compound & space group & case & functional & remark & result & measured \\
\hline
perovskite-type BRh$_{3}$Sc & - & - & DFT-r2SCAN & - & electronic DOS in a window of about ±0.4 eV centered on the Fermi energy 0.504 states/eV per atom & - \\
bcc Mo & - & - & EAM (force field) & - & volume per atom 15.6 A^3/atom & volume = 15.59 Å³/atom (diffraction) \\
Re & P6$_{3}$/mmc & (0001) facet, thickness t = 11.2 Å & DFT-PBE & - & surface energy σ 2.70 J m-2 & - \\
CdGaInSe$_{4}$ & I-4 & Pb at the Ga position, substitution level 1/5 & DFT (LDA) & doubtful: the moment doesn't fit the electron count, so bands are partly filled on this k-mesh & computed largest spacing between adjacent energy levels near the Fermi level 0.385 eV; computed occupied-unoccupied gap 0.000 eV & - \\
IrPd3 & P21/m & (010) surface, 3.9 Å film & DFT-PBEsol & - & computed electronic band gap 0.00 eV & - \\
PbSrTe$_{2}$ & R-3m & (11-20) facet, thickness t = 9.4 Å & DFT-PBE & - & mean nearest-neighbor separation 3.123 Å; film thickness measured between the outermost atomic centers 7.290 Å; shortest interatomic contact 3.064 Å & - \\
tetragonal ClLaO & P4/nmm & (100) facet, thickness t = 10.2 Å & DFT-PBEsol & - & surface energy σ 0.75 J m-2 & - \\
MgTe & - & thin (001)-oriented layer, slab thickness of about 12 Å & DFT-PBE & - & cell length a 4.225 Å; mean nearest-neighbor separation 2.879 Å; thickness between the outermost atoms 9.317 Å & - \\
Cs2TiCl6 & Fm-3m & (111) surface, 17.6 Å film & DFT-HSE06 & - & computed minimum direct energy gap 3.708 eV & - \\
NbMo2 & P-3m1 & (10-10) surface, 5.3 Å film & DFT-PBE & doubtful: the cells may differ in a second way, such as a distortion that only some of them made, so their differences needn't come from the stated change & vacuum work function 4.11 eV & - \\
Al$_{3}$In$_{3}$N$_{8}$Y$_{2}$ & R-3m & - & PW91 & - & conduction-band effective mass 0.38 m_0 & - \\
GeSi$_{8}$Sn$_{3}$ & P1 & - & DFT-PBE & doubtful: it includes the strain energy of another functional's geometry & formation enthalpy 0.11 eV per atom & - \\
PbSiO4 & Pmn21 & - & MACE-MPA-0 (machine-learned potential) & - & volume per atom 11.1 A^3/atom & - \\
CaN$_{2}$ & I4/mmm & C at the N position, substitution level 1/16 & DFT-r2SCAN & - & substitutional energy -0.02 eV & - \\
Al$_{2}$AsSb & R3m & - & HSE06@PBE & - & computed largest spacing between adjacent energy levels near the Fermi level 1.072 eV; computed occupied-unoccupied gap 1.072 eV & - \\
Al$_{2}$Cu$_{2}$Pt & C2/m & (001) facet, thickness t = 17.8 Å & DFT-r2SCAN & - & surface energy σ 1.64 J m-2 & - \\
Mo$_{3}$N$_{4}$Ti & P-6m2 & Sb at the Mo position (site 2 of 2), substitution level 1/12 & DFT-r2SCAN & - & electronic DOS in a window of about ±0.4 eV centered on the Fermi energy 0.393 states/eV per atom & - \\
Pt5NiGe3Si & Amm2 & - & DFT-r2SCAN & - & computed electronic band gap 0.00 eV & - \\
As$_{5}$Ga$_{4}$In$_{2}$Sb & P3m1 & Si at the As position (site 3 of 5), 20% Si-doped & DFT (LDA) & - & computed occupied-unoccupied gap 0.000 eV & - \\
MgO$_{2}$Zn & R-3m & (10-10) facet, thickness t = 5.3 Å & DFT-PBEsol & doubtful: it includes the strain energy of another functional's geometry & surface energy σ 1.71 J m-2 & - \\
AlInN2 & R-3m & (11-20) surface, 4.6 Å film & rVV10 & doubtful: it includes the strain energy of another functional's geometry & surface energy σ 1.98 J m-2 & - \\
CaF2-type Al$_{2}$Pt & - & (111) facet, thickness t = 13.6 Å & DFT-PBEsol & - & electronic DOS in a window of about ±0.2 eV centered on the Fermi energy 0.454 states/eV per atom & - \\
SnSiC2 & P3m1 & Bi substituting for Sn (site 1 of 3), 1 in 9 & DFT-HSE06 & - & computed largest spacing between adjacent energy levels near the Fermi level 1.329 eV; computed occupied-unoccupied gap 0.000 eV & - \\
Sn4S3O & - & sheet & DFT-PBEsol & - & ionisation energy 4.91 eV & - \\